DFT results

When monoclinic Li<sub>3</sub>TiAl<sub>2</sub>O<sub>6</sub> [C2/m] is calculated with PET-OMat-S (machine-learned potential), the lowest ω<sub>opt</sub>(Γ) (< 0 if imaginary) is 176.5 cm^-1.
We ran GFN1-xTB (tight binding) on monoclinic B<sub>8</sub>N<sub>7</sub>P [Cm] ([100] axis strained uniaxially by -0.8%) and found that its E<sub>strained</sub> − E<sub>unstrained</sub> is 0.994 meV per atom and its uniaxial tensile stress (negative in compression) is -6.130 GPa.
We ran DFT (PBE) on tetragonal ordered Fe<sub>3</sub>Ge<sub>0.5</sub>Si<sub>0.5</sub> [P4/mmm] and found that its length of lattice vector a is 3.617 Å, its cell parameter along the c axis is 7.220 Å, its crystallographic density D<sub>x</sub> is 7.659 g/cm³, its mean nearest-neighbour distance is 2.537 Å, its smallest first-neighbour distance of iron is 2.530 Å and its maximum first-shell bond length around iron is 2.580 Å.
When unstrained LaAgOS (P4/nmm) is measured, the volume is 18.74 Å³/atom (diffraction). We ran DFT (PBEsol) on trigonal LaAgOS [P3m1] ([1-100] axis strained uniaxially by +3.6%) and found that its average volume per atom is 21.5 A^3/atom.